compound, symmetry, case, lab value, method, remark, result
MgZn3S4, P3m1, "(11-20) surface plane, 7.7 Å thick", "Zn0.75Mg0.25S (alloy, P63mc): band gap 3.95 eV (film, 300 K, optical transmission)", HSE06@PBE, -, calculated bandgap energy 4.02 eV
YGa2, P6/mmm, "(11-20) surface plane, 10.6 Å thick", -, optB88-vdW, -, mean density of states in a window of roughly ±0.2 eV centred on EF 0.676 states/eV per atom
zinc-blende GaN, -, "Li_i^0 center, 32-atom cell, N-rich growth conditions", -, DFT (PBEsol), -, E_f 1.81 eV
Ni, Fm-3m, -, saturation moment per atom 0.6 μB (bulk value), rSCAN, -, net magnetization 0.69 μ_B/atom
hexagonal La2O3, P-3m1, "(001) surface, 6.0 Å film", -, SevenNet-l3i5 (machine-learned potential), -, surface energy γ 0.63 J/m2
TiIrO4, Pmmm, -, -, DFT (PBE), -, mean density of states in a window of roughly ±0.4 eV centred on EF 0.267 states/eV per atom
GeSi5N8, I-4, "V_Si^0 center (site 1 of 2), 28-atom cell, chemical potentials of the pure elements", -, r2SCAN+D3(BJ)-ATM, doubtful: it includes the strain energy of another functional's geometry, E_f 10.63 eV
Ge3CSi16, P1, -, -, DFT (PBE), -, heat of formation 0.07 eV/atom
Na3SbS4, I-43m, "(001) surface plane, 10.7 Å thick", -, r2SCAN meta-GGA, -, ionisation energy 6.52 eV
GeSi2N4, Pm, "neutral Ge vacancy (site 2 of 2), 28-atom cell", -, PBEsol+D3, -, net spin magnetic moment per cell 3.92 μB; maximum atom-resolved spin moment 0.718 μB
Heusler MnCo2Si, Fm-3m, "(110) surface, 3.9 Å film", -, MACE-MPA-0 (machine-learned potential), -, surface energy γ 1.82 J/m2
GeSSe, P3m1, -, -, PBE+D3(BJ), -, volume per atom 20.7 Å³/atom
W12TaMo, P-1, -, -, DFT (PBE), doubtful: it includes the strain energy of another functional's geometry, heat of formation -0.03 eV/atom
SnGe, F-43m, "(110) surface, 6.6 Å film, hydrogen-capped", -, PET-OMAD-S (machine-learned potential), -, excess energy per unit surface area vs. the bulk and free H2 molecules 0.414 J/m2
Ga-I, -, "(010) surface plane, 3.9 Å thick", "Ga (α-Ga, Cmce): work function 4.35 eV", r2SCAN+D3(BJ), -, work function Φ 4.17 eV
Ti3PtSi4, Pm, -, -, PET-MAD-S 1.6 (machine-learned potential), -, compression modulus 124 GPa